Computed values

## HgSCl (space group P21/m)
PBE+D3(BJ) results
remark: doubtful
lattice constant a: 4.776 Å

## TiWSe2 (space group P-3m1)
GGA-PBEsol results
remark: doubtful: it includes the strain energy of another functional's geometry
formation enthalpy: -0.33 eV/atom

## CSi5 (space group P3m1), at 3 GPa
GGA-PBEsol results
theoretical band gap Eg: 0.00 eV

## Sb2AlP3 (space group P-6m2)
GGA-PBE results
formation enthalpy: 0.13 eV/atom

## HfSSe (space group P3m1), +2% biaxial strain in the (0001) plane, other dimensions held
PBE+D3(BJ) results
frequency of the lowest Γ-point optical mode (negative values denote imaginary frequencies): 106.2 cm-1

## SnCdBi4Te8, atomically thin sheet
r²SCAN results
average electron effective mass: 0.12 m0

## CsCl-type cesium auride, +1.2% uniaxial strain along [001]
GGA-PBEsol results
theoretical smallest direct gap: 1.747 eV

## Fe3IrPtNi (space group P4mm)
SevenNet-l3i5 (machine-learned potential) results
remark: not the ground state
formation enthalpy: -0.08 eV/atom

## BiAsSe2Te, atomically thin sheet
HSE06@PBE results
remark: doubtful
valence band maximum below the vacuum level: 6.10 eV

## SrPbSiGeO6 (space group Pmmm), +1.5% biaxial strain in the (001) plane
GGA-PBEsol results
maximum distance from O to its first-shell neighbors: 1.938 Å
relative change in the (001) interplanar spacing: -0.674 %

## B2 MgPd, +2% uniaxial strain along [001]
GGA-PBEsol results
remark: doubtful
elastic strain energy: -1.786 meV per atom

## GeAl2HfO6 (space group P4/mmm)
GGA-PBE results
average volume per atom: 9.9 Å3/atom

## Cd2HgF6 (space group Immm), +2% biaxial strain in the (100) plane, other dimensions held
DFT-LDA results
average nearest-neighbor distance: 2.335 Å
shortest bond length from Cd to its first coordination sphere: 2.325 Å
maximum distance from Cd to its first-shell neighbors: 2.348 Å

## ScNbO4 (space group Cmmm), on the lattice of YNbO4
GGA-PBEsol results
hole effective mass (harmonic mean over directions): 2.463 m0

## AlBN2 (space group P3m1)
HSE results
theoretical band gap Eg: 5.35 eV

## WMo6 (space group Fmmm), -3% biaxial strain in the (010) plane
LAK results
average volume per atom: 15.8 Å3/atom

## 2H-aluminum nitride
SevenNet-0+D3(BJ) (machine-learned potential) results
polycrystalline shear modulus in the Voigt-Reuss-Hill approximation: 101.4 GPa
aggregate Young's modulus Y (VRH): 260.1 GPa
C11: 349.7 GPa
C12: 155.6 GPa
C13: 115.6 GPa
C33: 326.7 GPa
measured: shear modulus = 127 GPa (typical polycrystalline ceramic, density 3.23 g/cm3), Young's modulus = 308 GPa (ceramic, 298 K, dense), C11 = 410 GPa, C12 = 140 GPa (hexagonal, single crystal, extracted by fitting measured SAW data, surface acoustic wave velocities), C13 = 99 GPa, C33 = 395 GPa (hexagonal, single crystal, 298 K)

## Ce3Tl (space group Pm-3m)
GGA-PBEsol results
magnetic moment: 0.58 μB per atom

## cesium hexafluorotitanate (Cs2TiF6) (space group P-3m1), -1.2% uniaxial strain along [1-100]
PET-OMat-S+D3(BJ) (machine-learned potential) results
average volume per atom: 18.8 Å3/atom
measured: unstrained Cs2TiF6 (P-3m1): volume = 18.59 Å³/atom (295 K, diffraction)

## NaSb (space group P4/mmm), on the lattice of NaPb
MACE-MPA-0 (machine-learned potential) results
polycrystalline shear modulus in the Voigt-Reuss-Hill approximation: 11.78 GPa
aggregate Young's modulus Y (VRH): 29.80 GPa
C11: 44.10 GPa
C12: 9.66 GPa
C13: 7.98 GPa
C33: 51.31 GPa

## SnGeO4 (space group Pmn21), +0.5% uniaxial strain along [100]
revPBE+D3 results
average electron effective mass: 0.17 m0

## Y3TaO7 (space group C2221), -1.5% biaxial strain in the (001) plane
GGA-PBEsol results
average volume per atom: 12.9 Å3/atom
measured: unstrained Y3TaO7 (C2221): volume = 13.17 Å³/atom (diffraction)

## CdI2-type magnesium bromide, -0.5% biaxial strain in the (0001) plane
PET-MAD-S 1.6+D3(BJ) (machine-learned potential) results
frequency of the lowest Γ-point optical mode (negative values denote imaginary frequencies): 98.39 cm-1

## FePt3 (space group P4/mmm)
SCAN results
theoretical band gap Eg: 0.00 eV

## perovskite potassium magnesium fluoride
WC results
polycrystalline shear modulus in the Voigt-Reuss-Hill approximation: 46.01 GPa
aggregate Young's modulus Y (VRH): 113.4 GPa
C11: 134.4 GPa
C12: 38.72 GPa
C44: 44.82 GPa
measured: shear modulus = 48.75 GPa (cubic perovskite, 293 K, Hill average of single-crystal elastic constants, ultrasonic pulse), C11 = 138.5 GPa (298 K, ultrasonic pulse superposition), C12 = 44.1 GPa (298 K, ultrasonic pulse superposition), C44 = 50 GPa (298 K, ultrasonic pulse superposition)

## ZrTi2TaVN5 (space group Imm2), -4.5% uniaxial strain along [001]
r²SCAN results
magnetic moment: 0.18 μB per atom

## Cd2OSe (space group R-3m)
revPBE results
near-Fermi-level density of states (DOS, window half-width ≈ 0.2 eV): 0.163 states/eV per atom
average Fermi velocity: 3.068 10⁵ m/s

## Ba2CaTi3O9 (space group P4/mmm), +1.5% biaxial strain in the (001) plane, other dimensions held
SevenNet-0 (machine-learned potential) results
elastic strain energy: 6.744 meV per atom
mean biaxial stress (tension positive): 5.479 GPa

## GaBP2 (space group P-4m2), Pmm2 order with 33% unlike pairs
PET-OMat-S (machine-learned potential) results
relative energy E_rel (reference: P-4m2 ordering): 0.000 meV per atom

## rutile TiO2 (space group P42/mnm), -1.5% biaxial strain in the (001) plane
GGA-PBEsol results
relative change in the (001) interplanar spacing: 1.048 %

## LaPbAlNbO6 (space group P42/mmc)
r²SCAN results
volumetric mass density: 7.680 g/cm3
average nearest-neighbor distance: 2.093 Å
lattice constant a: 5.517 Å
c: 7.984 Å

## Y6ScAlN8 (space group C2/m)
GGA-PBEsol results
remark: doubtful: the gap is so narrow that the bands may be crossed or inverted
theoretical smallest direct gap: 0.454 eV